* tetragonal AlZn4Sr2Ge3 (P-4m2, #115), neutral strontium monovacancy (V_Sr), 30 atoms per supercell: hybrid DFT (HSE06) electronic DOS in a window of about ±0.4 eV centered on the Fermi energy 0.210 states/eV per atom
* trigonal Ni2SnS3 (P-3m1, #164): DFT-PBEsol speed of sound (shear waves, polycrystal) 2.335 km s⁻¹, elastic-constant Debye temperature TD 306.1 K
* rock-salt CsCl: DFT-PBEsol cell volume per atom 40.9 Å3/atom; vs experiment: volume = 43.24 Å³/atom (diffraction)
* YC (C2/m): DFT (r2SCAN) electronic DOS in a window of about ±0.2 eV centered on the Fermi energy 0.577 states/eV per atom
* monoclinic NbTaAlLaO8 (P2, #3): HSE12 (remark: doubtful: it includes the strain energy of another functional's geometry) formation energy referenced to the P2 phases of LaAlTa2O8 and LaAlNb2O8 -2.335 meV/atom
* rhombohedral ReSc6O12 (R-3, #148): DFT-PBEsol E_f -3.21 eV/atom
* hexagonal SrHOCl (11-20) surface (P63mc, #186), 6.2 Å thin film: HISS theoretical band gap 6.29 eV
* tetragonal RhIrBaP2 (I-4m2, #119), neutral antisite iridium on the rhodium sublattice (Ir_Rh), supercell size: 25 atoms, reference: pure elements: DFT (r2SCAN) defect formation energy 0.33 eV
* IrPt3 (P4/nmm): MS-PBEl electronic DOS in a window of about ±0.2 eV centered on the Fermi energy 1.405 states/eV per atom
* monoclinic AgCuTi2Zr2 (Pm, #6): DFT (r2SCAN) density ρ 6.810 g/cc, avg. NN distance rNN 2.798 angstrom, average bond length from Ag to its 12 closest atoms 2.949 angstrom, average bond length from Cu to its 12 closest atoms 2.951 angstrom
* orthorhombic Pb5S2SeTe2 (Imm2, #44): DFT (LDA) (remark: doubtful: it includes the strain energy of another functional's geometry) E_f -0.47 eV/atom
* orthorhombic CdSrRaSb2 (110) surface (Cmc21, #36), 9.4 Å thin film: HISS (remark: doubtful: it includes the strain energy of another functional's geometry) specific surface energy 0.69 J/m2
* β-Nb2C (P-31m), La substituting for Nb, 5.56% La: DFT (r2SCAN) lattice parameter along the a axis 5.497 angstrom, c-axis lattice parameter 4.996 angstrom, mean dopant-site bond length (CN = 3) 2.476 angstrom, relative variation of the volume per atom 3.281 %
* orthorhombic AlInS3 (Cmc21, #36): MACE-MPA-0+D3(BJ) (machine-learned potential) cell volume per atom 21.7 Å3/atom
* rhombohedral CaB2GeO6 (R-3, #148), lead-on-germanium substitution (Pb_Ge), 1 of 4 replaced: hybrid DFT (HSE06) theoretical width of the largest electronic gap close to EF 4.840 eV, theoretical energy separation between the highest filled and lowest empty states 4.840 eV
* Sr3P2 (P-3m1): hybrid DFT (HSE06) theoretical band gap 1.18 eV
* orthorhombic Co2CuSrF8 (010) surface (Cmmm, #65), 10.8 Å thin film: DFT (r2SCAN) work function φ 5.67 eV
* La5InTe4 (I4/m), neutral La vacancy (next to 1 In and 5 Te), 30-atom cell: DFT (r2SCAN) electronic DOS in a window of about ±0.4 eV centered on the Fermi energy 0.486 states/eV per atom
* rhombohedral Cu2AgPt (R-3m, #166), cobalt-on-platinum substitution (Co_Pt), 25% Co doping: DFT (r2SCAN) electronic DOS in a window of about ±0.4 eV centered on the Fermi energy 0.383 states/eV per atom, spin polarization near the Fermi level -15.76 %, cell spin magnetic moment 1.81 Bohr magnetons, largest local spin magnetic moment μ_spin 2.030 Bohr magnetons
* cubic Sb5Se8 (001) surface (F-43m, #216), 11.7 Å thin film: DFT-PBEsol work function φ 4.80 eV
* Mn2Fe2Co (Fmmm): WC magnetization M 1.64 Bohr magnetons per atom
* B20 RuGe, lithium-on-ruthenium substitution (Li_Ru), 25% Li doping: hybrid DFT (HSE06) theoretical width of the largest electronic gap close to EF 0.426 eV, theoretical energy separation between the highest filled and lowest empty states 0.000 eV; vs experiment: undoped RuGe (B20 cubic, P213): band gap = 0.15 eV (ceramic, electrical resistivity)
* monoclinic CrNbTe5 (010) surface (P21/m, #11), 7.6 Å thin film: DFT-PBEsol electronic DOS in a window of about ±0.2 eV centered on the Fermi energy 0.332 states/eV per atom, spin polarization near the Fermi level 16.80 %, largest local spin magnetic moment μ_spin 2.904 Bohr magnetons
* monoclinic GeBiGaTe4 (C2/m, #12), two-dimensional (2D) nanosheet, 1-layer: r²SCAN+SOC work function φ 5.02 eV
* tetragonal InIr2Zr (I4/mmm, #139): r²SCAN+D3(BJ)-ATM theoretical band gap 0.00 eV
* trigonal PtMnBaO6 (P312, #149), neutral barium monovacancy (V_Ba), supercell size: 54 atoms, reference: pure elements: r²SCAN+rVV10 defect formation energy 10.57 eV
* TaV3Mn4Co8 (Pm-3m): DFT-PBEsol E_f -0.09 eV/atom
* hexagonal InZr4SiC2 (11-20) surface (P-6m2, #187), 5.0 Å thin film: r²SCAN+D3(BJ) work function φ 3.37 eV
* tetragonal Al4Co (I4/mmm, #139), gallium-on-aluminum substitution (Ga_Al) (12-fold site), 1 of 36 replaced: DFT (r2SCAN) lattice parameter along the a axis 2.750 angstrom, c-axis lattice parameter 18.78 angstrom, mean dopant-site bond length (CN = 12) 2.856 angstrom, relative variation of the volume per atom 0.115 %
* FeIr2Ni8 (C2/m), (100) surface, 12.3 Å film: hybrid DFT (HSE06) (remark: doubtful: the run may have ended in a false, metastable or unconverged electronic or spin state) magnetization M 1.08 Bohr magnetons per atom
* cubic SnNiPtSc (110) surface (F-43m, #216), 9.0 Å thin film: hybrid DFT (HSE06) work function φ 3.81 eV
* trigonal Mg6Se2STe3 (P31m, #157): DFT-PBEsol GH 13.04 GPa, VRH Young's modulus 35.43 GPa, largest normal-mode wavenumber at the simulation cell's Brillouin-zone center 329.9 1/cm, formation energy referenced to the P3m1 phases of Mg2SeTe and Mg2STe -1.264 meV/atom, ν_VRH 0.359, vL (polycrystal) 4.146 km s⁻¹